crystal  space group  functional  result  measured
ScNb3C4  Cmmm  r²SCAN  formation energy -0.73 eV/atom  -
trigonal lithium strontium orthosilicate (Li2SrSiO4)  #152  r²SCAN  density 3.56 g/cm³; energy above competing phases -20 meV/atom; cohesive energy 5.52 eV/atom  -
orthorhombic GaY3O6  #36  Boltzmann equation in r2SCAN  share of the lattice thermal conductivity that is tunnelling between modes at 300 K by the Boltzmann equation in r2SCAN 8.00 %; ratio of the best direction's lattice thermal conductivity to the worst's at 300 K by the Boltzmann equation in r2SCAN 1.66; lattice thermal conductivity in its worst direction at 300 K by the Boltzmann equation in r2SCAN 4.37 W/(m K); mean width of the phonons, as a share of their frequency, in r2SCAN at 300 K 1.8 %; mean lattice thermal conductivity at 300 K by the Boltzmann equation in r2SCAN 5.73 W/(m K)  -
(001)-oriented monoclinic LaBa3O4 surface  #12  r²SCAN  work function 2.56 eV  -
cubic SnY3N  #221  r²SCAN  contrast of the reflectance between polarisations at 555 nm 0 points  -
hexagonal Sr3RhC3N3  #176  Boltzmann equation in r2SCAN  share of the lattice thermal conductivity that is tunnelling between modes in r2SCAN at 300 K 14.07 %; ratio of the best direction's lattice thermal conductivity to the worst's at 300 K by the Boltzmann equation in r2SCAN 1.76; lattice thermal conductivity in its worst direction at 300 K by the Boltzmann equation in r2SCAN 1.41 W/(m K); mean width of the phonons, as a share of their frequency, in r2SCAN at 300 K 4.8 %; mean lattice thermal conductivity at 300 K by the Boltzmann equation in r2SCAN 1.77 W/(m K)  -
orthorhombic Nb2LuB4  #71  Ziman's formula (on r2SCAN's electron-phonon coupling, with PBEsol's spin-orbit correction)  rise of the phonon-limited resistivity with temperature at 300 K 0.476 % per K  -
cubic CdAu3  #221  r²SCAN  bulk modulus 132 GPa  -
monoclinic ScBiCa2O6  #14  HSE  lattice thermal conductivity in HSE06 at 300 K in the best direction 4.44 W/(m K)  -
chalcopyrite silver indium telluride  -  r²SCAN  volume 34.1 Å³/atom  volume = 33.02 Å³/atom (diffraction)
orthorhombic GaTlO2  #46  r2SCAN's bands fitted to HSE06's (with spin-orbit coupling)  band gap of the bands used, in HSE06 with spin-orbit coupling 3.04 eV  -
monoclinic GaInTe3  #9  r²SCAN  shear modulus 14 GPa; Young's modulus 36 GPa  -
monoclinic CdMg2Se3  #9  Boltzmann equation in r2SCAN+rVV10  ratio of the best direction's lattice thermal conductivity to the worst's at 300 K by the Boltzmann equation in r2SCAN 1.16; lattice thermal conductivity in r2SCAN with dispersion forces at 300 K in the worst direction 4.95 W/(m K); mean width of the phonons, as a share of their frequency, at 300 K by the Boltzmann equation in r2SCAN 1.01 %; mean lattice thermal conductivity at 300 K by the Boltzmann equation in r2SCAN 5.30 W/(m K)  -
Bi2GeO5  Cmc21  r2SCAN+rVV10  formation energy -1.59 eV/atom  -
alpha-arsenic triselenide  -  r2SCAN+rVV10  shear modulus 13 GPa; Young's modulus 33 GPa  As2Se3 (amorphous): shear modulus = 8 GPa; As2Se3 (amorphous, glass): Young's modulus = 18.3 GPa
(102)-oriented tetragonal SnAl4Sb2Te surface  #121  r2SCAN+rVV10  surface energy 0.74 J/m2  -